Pt2Pd2GeSi3 in Pm (-1.5% uniaxial strain along [010]) was studied in GGA-PBEsol, where its lattice constant a equals 5.625 Å, its lattice constant b equals 3.517 Å, its lattice constant c equals 6.067 Å, its density equals 10.51 g/cm³, its mean distance to the nearest neighbour equals 2.443 Å and its shortest distance from Pt to its first shell of neighbours equals 2.407 Å. Within PBE+D3(BJ), ordered InOBr₀.₅I₀.₅ in P4mm (remark: without LO-TO splitting) is found to have a top optical phonon of 560 cm-1. Within PET-OMAD-S (machine-learned potential), rhombohedral perovskite cesium germanium tribromide (+1% equibiaxial strain in (0001)) is found to have a volume of 33.9 Å³/atom. GaAlN2O8 in C2 was studied in HSE06@PBE, where its computed band gap equals 6.24 eV. KCaCO₃F in P6̄m2 (-2.4% equibiaxial strain in (0001)) was studied in GLLB-SC, where its computed band gap equals 8.58 eV. Within DFT-LDA, CoPdNi₂Si₂Ge₂ in Pm (at the lattice parameters of PtPdNi₂Si₂Ge₂) is found to have a density of states within about 0.2 eV of the Fermi level of 0.333 states/eV per atom. Within r2SCAN+rVV10, NbWS₄ in Cm (+1.2% equibiaxial strain in (100)) is found to have a density of states within about 0.2 eV of the Fermi level of 0.397 states/eV per atom. Within GW (G0W0 from PBEsol), AlBN₂ in P4̄m2 ((001) biaxial strain, ε_∥ = -3.6%, ε_⊥ = 0) is found to have a computed band gap of 4.82 eV. Within PET-MAD-S 1.6 (machine-learned potential), wurtzite boron nitride (+1.5% equibiaxial strain in (0001)) is found to have a volume of 6.1 Å³/atom. Measurements on unstrained BN (F-43m) find a volume of 5.91 Å³/atom (diffraction). Within GGA-PBE, ordered In₀.₄Ga₀.₄Al₀.₂N in C222 (remark: doubtful) is found to have a hole mass (harmonic mean over directions) of 0.275 m_e. ordered Si₀.₅Ge₂.₅N₄ in Pm (shear strain of +0.75% between the [010] and [001] directions) was studied in vdW-DF-cx, where its computed band gap equals 2.57 eV. ordered TaW₀.₂₅Mo₀.₇₅N₂ in C2/m (+2.25% equibiaxial strain in (010)) was studied in PET-OMat-S (machine-learned potential), where its energy relative to the unstrained cell equals 22.05 meV/atom and its mean in-plane stress, positive in tension equals 14.74 GPa. WMo₆ in R3̄ (-3% equibiaxial strain in (0001)) was studied in EAM (force field), where its volume equals 15.2 Å³/atom. Within GGA-PBE, Zn4SSe2Te in P3m1 (+1.6% biaxial strain in the (0001) plane) is found to have a mean electron mass of 0.10 m_e. Within DFT-LDA, Sn₇ZnO₈ in Pmm2 (-1% equibiaxial strain in (001)) is found to have a mean electron mass of 0.39 m_e. Within DFT-LDA, yttrium platinum antimonide in F4̄3m is found to have a Poisson's ratio (Hill average) of 0.296, a longitudinal speed of sound in a polycrystal of 4.385 km/s, a transverse speed of sound in a polycrystal of 2.362 km/s and an elastic Debye temperature of 277.7 K. Experiment gives it a longitudinal speed of sound of 4.409 km/s (polycrystal, 92.4% dense, ultrasonic pulse echo), a transverse speed of sound of 2.512 km/s (polycrystal, 92.4% dense, ultrasonic pulse echo) and a Debye temperature of 283 K (polycrystal, 92.4% dense, from elastic constants, from ultrasonic pulse-echo speeds of sound).